DFT results

PBE run on KRbSn2O3 (R-3m) finished: formation energy from the elements = -1.44 eV per atom
PBEsol run on NiCdGa₄Bi₄ (C222), at 4.5 GPa finished: longest Ni bond length in the first coordination shell = 2.737 Å, volume change = -6.799 %
HSE06 run on InGaPSb (R3m) finished: theoretical minimum vertical band gap = 0.464 eV
PBEsol run on Fe₂CoPd₂ (I4mm) finished: crystal density = 10.12 g/cm3, ⟨dNN⟩ = 2.477 Å, length of lattice vector a = 2.775 Å, c-axis lattice parameter = 16.34 Å, ⟨d⟩ from the Pd site to its 12 NNs = 2.716 Å
rev-vdW-DF2 run on SrSnCO (P3m1) finished: crystal density = 5.110 g/cm3, ⟨dNN⟩ = 2.209 Å, length of lattice vector a = 3.767 Å, c-axis lattice parameter = 6.195 Å, ⟨d⟩ from the Sr site to its 3 NNs = 2.326 Å
PBE+D3(BJ) run on Au2AgBi (P-6m2), on the lattice of Au2AgSn finished: density of states N(E) averaged over approximately EF ± 0.2 eV = 0.413 states/eV per atom, average vF = 8.613 10⁵ m/s
PBE run on ReMoO₆ (P4/mmm) finished: V/N = 13.8 A^3/atom
PBE+D3+U run on TmAu (Pm-3m), using the TmHg cell parameters finished: maximum local spin moment = 1.405 Bohr magnetons
PBEsol+D3(BJ) run on montroydite (HgO) (Pnma) (remark: doubtful) finished: average electron effective mass = 1.31 m_0
WC run on Hf2SnGeO8 (Cmmm), +1.5% biaxial strain in the (010) plane finished: theoretical minimum vertical band gap = 1.693 eV
PBE0@PBE run on ordered Ge₁.₅Si₁.₅N₄ (P-6), -1.5% isotropic strain within the (0001) plane finished: theoretical minimum vertical band gap = 5.736 eV
PBEsol run on InGaNSb (P3m1), -1% isotropic strain within the (0001) plane finished: density of states N(E) averaged over approximately EF ± 0.2 eV = 0.229 states/eV per atom, mean in-plane stress σ∥ (positive = tensile) = -1.263 GPa
PBEsol run on LaRh₃Ga₂ (P6/mmm), +2% isotropic strain within the (0001) plane finished: mean in-plane stress σ∥ (positive = tensile) = 3.698 GPa
LDA run on ordered Cd₀.₂₅Zn₀.₇₅S (P3m1), +0.75% isotropic strain within the (10-10) plane finished: theoretical minimum vertical band gap = 1.619 eV; vs experimental value: Cd0.25Zn0.75S (alloy, P63mc): band gap 3.2 eV (film, optical absorption)
LDA run on ScGeGaTe₄, free-standing 2D crystal finished: electron work function = 5.32 eV
PBEsol run on ordered Si₂.₅Ge₀.₅Sb₄ (Pm), [100] axis strained uniaxially by +2% finished: theoretical VBM–CBM gap = 0.00 eV